r2SCAN0 run on titanium tetrabromide (#205) finished: volume = 38.0 Å³/atom; vs experiment: volume = 35.67 Å³/atom (diffraction)
BEEF-vdW run on beryllium hexaaluminate (#14) finished: energy of formation = -3.00 eV/atom; vs experiment: BeAl6O10 (phase not stated): formation enthalpy = -1344.9 kcal/mol (298 K)
DFT-HSE06 run on zinc-blende InP (F-43m) finished: lattice constant a = 5.901 Å; vs experiment: a = 5.869 Å (zincblende, table headed low temperature)
rVV10 run on magnesium silicide (#225) finished: lattice constant a = 6.359 Å; vs experiment: a = 6.35 Å (β (antifluorite), precipitate in Al alloy matrix)
r2SCAN0 run on BaV2O5(SeO3) (#62) finished: lattice constant a = 14.035 Å, lattice constant b = 5.323 Å, lattice constant c = 8.978 Å; vs experiment: a = 13.929, b = 5.379, c = 8.985 Å (296 K, diffraction, on the paper's own axes)
revPBE+D3 run on CsMnBr3 (P63/mmc) (remark: D3 may have made this false) finished: volume = 33.0 Å³/atom; vs experiment: volume = 32.76 Å³/atom (diffraction)
PBE+D3 run on rhombohedral lanthanum aluminate finished: elastic constant C33 = 376 GPa, elastic constant C44 = 113 GPa, elastic constant C66 = 90.7 GPa; vs experiment: C33 = 411 GPa (Brillouin scattering and ultrasound), C44 = 121 GPa (Brillouin scattering and ultrasound), C66 = 93 GPa (Brillouin scattering and ultrasound)
PBE+D3 run on K2Au2SnS4 (#2) finished: lattice constant a = 7.208 Å, lattice constant b = 8.146 Å, lattice constant c = 9.131 Å, cell angle α = 71.99 degrees, cell angle β = 82.54 degrees, cell angle γ = 69.25 degrees
revTPSS run on beta-selenium tetrachloride (remark: it relaxed far from the starting structure) finished: energy of formation = -0.36 eV/atom; vs experiment: formation enthalpy = -46.1 kcal/mol (298 K)
PBE+U run on Sr4V2O4(Se2O5)(SeO3)4 (#43) finished: calculated least direct gap = 2.81 eV; vs experiment: band gap = 2.66 eV (powder, UV-vis diffuse reflectance)
r2SCANh run on helvite (Be3Mn4Si3O12S) finished: volume = 12.2 Å³/atom; vs experiment: volume = 12.14 Å³/atom (diffraction)
HSEsol run on B2 YIr (Pm-3m) (remark: in its own antiferromagnetic order) finished: net moment = 0.00 μB/atom